compound	space group	system	theory	remark	result	lab value
CaGeN	P4/nmm, no. 129	-	r2SCAN meta-GGA	-	magnetization M 0.0 Bohr magnetons per atom	-
Ba<sub>2</sub>BiO<sub>3</sub>I	P2/m, no. 10	-	r2SCAN+rVV10	-	calculated energy gap 3.2 eV	-
wolframite-type GaTaO<sub>4</sub>	-	-	r2SCAN+rVV10	-	calculated energy gap 4.1 eV	band gap = 4.61 eV (powder, diffuse reflectance)
Sr3Mn2O8	R-3m	-	r2SCAN meta-GGA	-	volume 14 Å³/atom	-
SrCa3Sn2	I-42d	-	HSE06 hybrid DFT	-	calculated E<sub>g</sub> (direct) 1.07 eV	-
MgV<sub>2</sub>O<sub>3</sub>	P-3m1, no. 164	-	r2SCAN+U	-	volume 10 Å³/atom	-
AgMnTiBr6	P312	-	r2SCAN+U+rVV10	-	theoretical density 4.76 g cm⁻³; signed distance to the hull of all other phases (positive above) 24 meV atom⁻¹	-
La<sub>4</sub>Ni<sub>3</sub>O<sub>10</sub>	Cmce, no. 64	-	r2SCAN meta-GGA	the magnetic order is undecided	site magnetic moment (max.) 1.30 μ_B; magnetization 0.23 T; Fermi-level spin polarization magnitude 100 %; lowest energy among non-FM spin configurations, referenced to FM 0.0 meV per magnetic atom	-
CsSbF<sub>6</sub>	R-3, no. 148	-	r2SCAN+rVV10	-	magnetization M 0.0 Bohr magnetons per atom	-
Ho<sub>3</sub>ScO<sub>6</sub>	R-3, no. 148	-	DFT (PBE)	-	theoretical density 7.47 g cm⁻³; signed distance to the hull of all other phases (positive above) -6 meV atom⁻¹	-
ThSeS	P2<sub>1</sub>/m, no. 11	-	HSE06 hybrid DFT	-	calculated energy gap 1.2 eV	-
Cs3MgBr5	I4/mcm	gap: HSE06, wavelength: 589, thickness: 500	r2SCAN+rVV10	-	calculated E<sub>P</sub> at the smallest direct gap 1.43 eV	-
SmCrO<sub>4</sub>	I4<sub>1</sub>/amd, no. 141	-	DFT (PBE)	-	volume 14 Å³/atom	volume = 13.92 Å³/atom (diffraction)
Ti<sub>2</sub>NbCu	P4/mmm, no. 123	-	DFT (PBE)	-	volume 16 Å³/atom	-
NiGaO(PO<sub>4</sub>)	C2/c, no. 15	-	r2SCAN meta-GGA	-	rigidity modulus 88 GPa; elastic modulus (E) 226 GPa	-
Ti<sub>2</sub>VN<sub>3</sub>	I4/mmm, no. 139	-	r2SCAN meta-GGA	-	volume 9 Å³/atom	-